DFT results

* chalcopyrite AgTlSe2 [I-42d]: BEEF-vdW volume per atom 31.4 Å^3/atom; vs measured: AgTlSe2 (P-31m): volume = 28.01 Å³/atom (diffraction)